When CdS (ZnS type) is measured, the formation enthalpy is -162 kJ/mol. We ran DFT-LDA on CdS (P-6m2) and found that its enthalpy of formation is -0.4 eV atom⁻¹.
We ran PBE+D3 on Janus SnSSe (P3m1) (+1.6% biaxial strain in the (0001) plane, other dimensions held) and found that its E_strained − E_unstrained is 5.259 meV atom⁻¹ and its mean in-plane stress σ∥ (positive = tensile) is 2.041 GPa.
In experiments on NiCO3 (R-3c), the ordered moment is 1.9 μB (for Ni, at 4.5 K, by neutron diffraction, on a powder). We ran DFT (PBE) on gaspéite (NiCO3) (collinear AFM, moments changing sign from one (0001) plane to the next) and found that its maximum site-projected spin moment is 1.583 μB and its E − E(FM start) is -31.70 meV per Ni atom.
We ran r2SCAN meta-GGA on TiSiC2 (P3m1) (+3% biaxial strain in (0001), no Poisson relaxation) (remark: doubtful) and found that its conduction-band effective mass is 0.93 m_0.
We ran HSE06@PBE on HfWO5 (Pmn21) (external pressure of 16 GPa) and found that its calculated minimum direct band gap is 2.460 eV.
Experimentally, ZrSiO4 (I41/amd) has a volume of 10.99 Å³/atom (diffraction). We ran PBE+D3(BJ)-ATM on ZrSiO4 (P4/mmm) and found that its volume is 10 A^3/atom.
When Pt3Co2Ni (Cmmm) is calculated with DFT (PBEsol), the net magnetic moment μ is 0.9 Bohr magnetons per atom.
We ran SCAN on Zr3Al3C5 (P63/mmc) (at the lattice parameters of Ti3Al3C5) and found that its DOS within ~0.4 eV of EF is 0.077 states/eV per atom.
We ran DFT-LDA on HfZrO4 (R-3m) and found that its calculated minimum direct band gap is 3.589 eV.
We ran r2SCAN meta-GGA on InGa3AlSbAs4 (Cm) and found that its mean Sb-site bond distance (CN = 4) is 2.634 Å.
When HfZr3O8 (I-42m) is calculated with r2SCAN meta-GGA, the conduction-band effective mass is 0.87 m_0.
We ran DFT (PBEsol) on Na3LiNb4O12 (C2) (biaxially strained by +0.75% in the (001) plane) (remark: doubtful) and found that its mh* (harmonic average over directions) is 2.763 m_0.
We ran DFT (PBE) on LaGaAl2O6 (R3) and found that its elastic modulus C13 is 89.52 GPa, its elastic modulus C33 is 306.5 GPa, its elastic modulus C44 is 64.41 GPa, its Poisson's ratio from the Hill-averaged bulk and shear moduli is 0.299, its polycrystalline longitudinal sound velocity is 7.094 km/s and its shear sound speed (polycrystalline) is 3.795 km/s.
We ran DFT (PBE) on VGe3 (Pm-3n) (at the lattice parameters of NbGe3) and found that its average nearest-neighbor distance ⟨dNN⟩ is 2.665 Å and its mean V-site bond distance (CN = 12) is 2.894 Å.
Experimentally, WO3 (P21/c) has a smallest direct gap of 3.5 eV (direct optical gap, photoelectrochemical). When gamma-WO3 is calculated with HSE06@PBE, the calculated minimum direct band gap is 2.963 eV.
When In2AlSb3 (I-4m2) is calculated with DFT (PBEsol), the polycrystalline shear modulus in the Voigt-Reuss-Hill approximation is 23.24 GPa, the Hill Young's modulus EH is 59.72 GPa, the elastic modulus C11 is 82.26 GPa, the elastic modulus C12 is 21.33 GPa and the elastic modulus C13 is 35.73 GPa.
When Mg2PI (R3m) is calculated with GW (G0W0 from PBE), the calculated Eg is 2.2 eV.
We ran r2SCAN meta-GGA on alpha-Si3N4 (P31c) and found that its lowest zone-centre optic mode frequency (negative when imaginary) is 203.2 cm^-1.
When a sheet of GeSSe (+3% biaxial strain in its plane) is calculated with MACE-MPA-0 (machine-learned potential), the E_strained − E_unstrained is 17.13 meV atom⁻¹ and the average in-plane stress (tensile positive) is 2.353 N/m.
We ran EAM (force field) on W3Al (Immm) (+1.2% [001] uniaxial strain) and found that its E_strained − E_unstrained is 2.078 meV atom⁻¹ and its tension-positive uniaxial stress is 3.380 GPa.
When CdZnSSe (P3m1) is calculated with DFT-LDA (remark: without LO-TO splitting), the top zone-centre optical mode is 332 cm^-1.
When Mg2SnGeO6 (R3) (+2% biaxial strain in (11-20), no Poisson relaxation) is calculated with DFT (PBE), the E_strained − E_unstrained is 9.132 meV atom⁻¹ and the mean in-plane stress σ∥ (positive = tensile) is 6.969 GPa.
When As2SeTe2 (C2/m) is calculated with PBE+D3(BJ), the enthalpy of formation is 0.0 eV atom⁻¹.
We ran DFT (PBE) on PdCo3 (R-3m) (biaxially strained by -1.5% in the (0001) plane) and found that its out-of-plane strain ε⊥ for the (0001) orientation is 1.030 %.
We ran PET-OMat-S (machine-learned potential) on PtAg (P63/mmc) and found that its polycrystalline shear modulus in the Voigt-Reuss-Hill approximation is 53.23 GPa, its Hill Young's modulus EH is 143.5 GPa, its elastic modulus C11 is 273.4 GPa, its elastic modulus C12 is 116.9 GPa, its elastic modulus C13 is 99.31 GPa and its elastic modulus C33 is 245.7 GPa.
When Sn2PbSi (P21/m) (at the lattice parameters of Sn2GeSi) is calculated with r2SCAN meta-GGA, the average nearest-neighbor distance ⟨dNN⟩ is 2.820 Å and the mean Pb-site bond distance (CN = 4) is 3.071 Å.
We ran DFT (PBEsol) on EuCd2P2 (P-3m1) (external pressure of 6 GPa) and found that its volume is 20 A^3/atom.
When Sn3MgO4 (R3m) is calculated with rev-vdW-DF2, the calculated Eg is 1.1 eV.
We ran r²SCAN+rVV10 on TiSiO4 (P2) (external pressure of 5 GPa) (remark: doubtful) and found that its mh* (harmonic average over directions) is 3.001 m_0.
When CaSrHf2O6 (P4/mmm) (external pressure of 5 GPa) is calculated with DFT (PBEsol), the volume is 13 A^3/atom.
When Zn7S4Se3 (R3m) (ordering with R3m symmetry, 14% of pairs unlike) is calculated with Stillinger-Weber (force field), the total energy minus that of the R3m configuration in which 29% of pairs are unlike is -1.161 meV atom⁻¹.
We ran PET-OMat-S (machine-learned potential) on Ti3V3Tl2C2 (P-4m2) and found that its bulk modulus B0 is 150 GPa.